Volume, by material and method

### BaW16O42(P2O7)2 (C2/m)
| source | value | notes |
|---|---|---|
| expt. | 13.48 Å³/atom | diffraction |
| r2SCAN+U | 13.66 Å³/atom | calculated |

### RbLa9Ir4O24 (I4/m)
| source | value | notes |
|---|---|---|
| expt. | 14.04 Å³/atom | diffraction |
| r2SCAN | 14.12 Å³/atom | calculated |

### (H5O2)2(SO4) (P-421c)
| source | value | notes |
|---|---|---|
| expt. | 9.36 Å³/atom | diffraction |
| r2SCAN+rVV10 | 8.84 Å³/atom | calculated |

### C18H12CuN6S4 (P-1)
| source | value | notes |
|---|---|---|
| expt. | 12.68 Å³/atom | 100 K, diffraction |
| r2SCAN+rVV10 | 12.33 Å³/atom | calculated |

### KAsO3 (Pbcn)
| source | value | notes |
|---|---|---|
| expt. | 15.79 Å³/atom | 100 K, diffraction |
| r2SCAN | 16.04 Å³/atom | calculated |

### C6H16GaNO (P21)
| source | value | notes |
|---|---|---|
| expt. | 9.05 Å³/atom | 153 K, diffraction |
| r2SCAN+rVV10 | 8.38 Å³/atom | calculated |

### A15 Mo3Os (Pm-3n)
| source | value | notes |
|---|---|---|
| expt. | 15.33 Å³/atom | diffraction |
| expt. | 15.34 Å³/atom | diffraction |
| PBEsol | 15.09 Å³/atom | calculated |
| OFR2 | 15.16 Å³/atom | calculated |
| r2SCAN+rVV10 | 15.23 Å³/atom | calculated |
| WC | 15.15 Å³/atom | calculated |
| PET-OMAD-S (machine-learned potential) | 15.09 Å³/atom | calculated |
| PBE | 15.49 Å³/atom | calculated |
| PET-OMat-S (machine-learned potential) | 15.5 Å³/atom | calculated |
| r2SCAN | 15.34 Å³/atom | calculated |

### BC18O2F15 (P-1)
| source | value | notes |
|---|---|---|
| expt. | 12.77 Å³/atom | 203 K, diffraction |
| r2SCAN+rVV10 | 11.77 Å³/atom | calculated |

### C5H6Br2S5 (P-1)
| source | value | notes |
|---|---|---|
| expt. | 15.77 Å³/atom | 150 K, diffraction |
| r2SCAN+rVV10 | 15.54 Å³/atom | calculated |

### Mn2Al3Si3O11(OH)3 (P21/m)
| source | value | notes |
|---|---|---|
| expt. | 9.33 Å³/atom | diffraction |
| PBEsol | 9.05 Å³/atom | calculated |
| PBE0 | 9.11 Å³/atom | calculated |
| HSEsol | 8.89 Å³/atom | calculated |
| r2SCAN0 | 8.95 Å³/atom | calculated |
| rVV10 | 9.39 Å³/atom | calculated |
| LDA | 8.72 Å³/atom | calculated |
| r2SCAN | 9.08 Å³/atom | calculated |
| HSE06 | 9.12 Å³/atom | calculated |

### SrTl2 (P63/mmc)
| source | value | notes |
|---|---|---|
| expt. | 30.53 Å³/atom | diffraction |
| r2SCAN | 31.49 Å³/atom | calculated |
| optB86b-vdW | 31.27 Å³/atom | calculated |
| r2SCAN+rVV10 | 30.65 Å³/atom | calculated |
| PBE | 33.02 Å³/atom | calculated |
| PET-OMat-S (machine-learned potential) | 32.58 Å³/atom | calculated |
| MACE-MPA-0 (machine-learned potential) | 32.16 Å³/atom | calculated |
| PBEsol | 30.49 Å³/atom | calculated |

### NiRh2Se4 (C2/m)
| source | value | notes |
|---|---|---|
| expt. | 17.74 Å³/atom | diffraction |
| expt. | 17.75 Å³/atom | diffraction |
| r2SCAN+rVV10 | 18.03 Å³/atom | calculated |
| r2SCAN | 18.4 Å³/atom | calculated |